1. SrMgO2 (P4/nmm): MACE-MPA-0+D3(BJ) (machine-learned potential) (remark: without LO-TO splitting) highest phonon wavenumber at q = 0 (without LO–TO splitting) 612 cm⁻¹
2. LaRh2Zn2B (P4/mmm): MACE-MPA-0 (machine-learned potential) (remark: without LO-TO splitting) highest phonon wavenumber at q = 0 (without LO–TO splitting) 478 cm⁻¹
3. W4S3Se5 (P3m1), +2.4% biaxial strain in the (0001) plane: PET-OMAD-S+D3(BJ) (machine-learned potential) (remark: without LO-TO splitting) highest phonon wavenumber at q = 0 (without LO–TO splitting) 406 cm⁻¹
4. HfPt4Se9Te (P3m1): rVV10 (remark: without LO-TO splitting) highest phonon wavenumber at q = 0 (without LO–TO splitting) 213 cm⁻¹
5. mercury telluride (HgTe) (F-43m), +1% isotropic strain within the (110) plane: r2SCAN (remark: without LO-TO splitting) highest phonon wavenumber at q = 0 (without LO–TO splitting) 98 cm⁻¹ [observed: HgTe (zinc blende, F-43m): highest zone-centre phonon = 116 cm⁻¹ (film, 1.5 K, resonant Raman scattering)]
6. CuCdAlTe3 (Cm): MACE-MPA-0 (machine-learned potential) (remark: without LO-TO splitting) highest phonon wavenumber at q = 0 (without LO–TO splitting) 295 cm⁻¹
7. Y2AsO2 (I4/mmm): MACE-MPA-0 (machine-learned potential) (remark: without LO-TO splitting) highest phonon wavenumber at q = 0 (without LO–TO splitting) 523 cm⁻¹
8. rubidium indium molybdate (RbInMo2O8) (P-3m1): LDA (remark: without LO-TO splitting) highest phonon wavenumber at q = 0 (without LO–TO splitting) 998 cm⁻¹
9. RbF2 (I4/mmm): SevenNet-l3i5 (machine-learned potential) (remark: without LO-TO splitting) highest phonon wavenumber at q = 0 (without LO–TO splitting) 428 cm⁻¹
10. divanadium carbide (V2C) (R-3m): GAM (remark: without LO-TO splitting) highest phonon wavenumber at q = 0 (without LO–TO splitting) 688 cm⁻¹
11. AuSnSb (P3m1): HSE06 (remark: without LO-TO splitting) highest phonon wavenumber at q = 0 (without LO–TO splitting) 133 cm⁻¹
12. Zr3PtNi2Zn3 (P-62m): PET-OMat-S (machine-learned potential) (remark: without LO-TO splitting) highest phonon wavenumber at q = 0 (without LO–TO splitting) 236 cm⁻¹
13. LaRh2B2C (I4/mmm), in the LaRh2B2N lattice: HSE06 (remark: without LO-TO splitting) highest phonon wavenumber at q = 0 (without LO–TO splitting) 1335 cm⁻¹
14. PtNiGeSi (Pmm2): SOGGA (remark: without LO-TO splitting) highest phonon wavenumber at q = 0 (without LO–TO splitting) 394 cm⁻¹
15. HfCoGe (P4/nmm): MACE-MPA-0 (machine-learned potential) (remark: without LO-TO splitting) highest phonon wavenumber at q = 0 (without LO–TO splitting) 252 cm⁻¹
16. BeCdSeTe (Pmm2), +0.5% isotropic strain within the (100) plane: PBEsol (remark: without LO-TO splitting) highest phonon wavenumber at q = 0 (without LO–TO splitting) 461 cm⁻¹
17. L12 PtPd3: HSE12s (remark: without LO-TO splitting) highest phonon wavenumber at q = 0 (without LO–TO splitting) 221 cm⁻¹
18. BaCa2S3 (Immm): PBEsol (remark: without LO-TO splitting) highest phonon wavenumber at q = 0 (without LO–TO splitting) 309 cm⁻¹
19. K2PbHfTe4 (P2/m): r2SCAN (remark: without LO-TO splitting) highest phonon wavenumber at q = 0 (without LO–TO splitting) 149 cm⁻¹
20. CdInGaTe4 (I-4): r2SCAN (remark: without LO-TO splitting) highest phonon wavenumber at q = 0 (without LO–TO splitting) 209 cm⁻¹
21. Cd3S2Se (Cmc2_1): Stillinger-Weber (force field) (remark: without LO-TO splitting) highest phonon wavenumber at q = 0 (without LO–TO splitting) 375 cm⁻¹
22. LuPdCuSn (F-43m), in the ScPdCuSn lattice: r2SCAN (remark: without LO-TO splitting) highest phonon wavenumber at q = 0 (without LO–TO splitting) 158 cm⁻¹
23. Ba2LuPO6 (Fm-3m), +1.6% biaxial strain in the (001) plane: HSE06 (remark: without LO-TO splitting) highest phonon wavenumber at q = 0 (without LO–TO splitting) 764 cm⁻¹
24. Cu2NiSiO4 (P2/m), uniaxially strained by -1.6% along [001]: MACE-MPA-0 (machine-learned potential) (remark: without LO-TO splitting) highest phonon wavenumber at q = 0 (without LO–TO splitting) 743 cm⁻¹
25. zirconium nickel tin (ZrNiSn) (P6_3mc): PBEsol (remark: without LO-TO splitting) highest phonon wavenumber at q = 0 (without LO–TO splitting) 232 cm⁻¹
26. Hf2TaNbC4 (I4/mmm): PET-OMat-S (machine-learned potential) (remark: without LO-TO splitting) highest phonon wavenumber at q = 0 (without LO–TO splitting) 659 cm⁻¹
27. CaPbTe2 (R-3m): r2SCAN (remark: without LO-TO splitting) highest phonon wavenumber at q = 0 (without LO–TO splitting) 175 cm⁻¹
28. 4H-zinc sulfide, uniaxially strained by -1.2% along [11-20]: r2SCAN (remark: without LO-TO splitting) highest phonon wavenumber at q = 0 (without LO–TO splitting) 342 cm⁻¹ [observed: unstrained ZnS (F-43m): highest zone-centre phonon = 278 cm⁻¹ (at 16 K, by Raman scattering)]
29. Al2C3N6 (R-3c): HSE06 (remark: without LO-TO splitting) highest phonon wavenumber at q = 0 (without LO–TO splitting) 2353 cm⁻¹
30. ScInAl2N4 (P-4m2): r2SCAN (remark: without LO-TO splitting) highest phonon wavenumber at q = 0 (without LO–TO splitting) 758 cm⁻¹
31. pyrite-type magnesium peroxide, -2% isotropic strain within the (001) plane: PBEsol (remark: without LO-TO splitting) highest phonon wavenumber at q = 0 (without LO–TO splitting) 920 cm⁻¹
32. LaAg2Al2 (I4/mmm), +1.5% isotropic strain within the (110) plane: r2SCAN (remark: without LO-TO splitting) highest phonon wavenumber at q = 0 (without LO–TO splitting) 318 cm⁻¹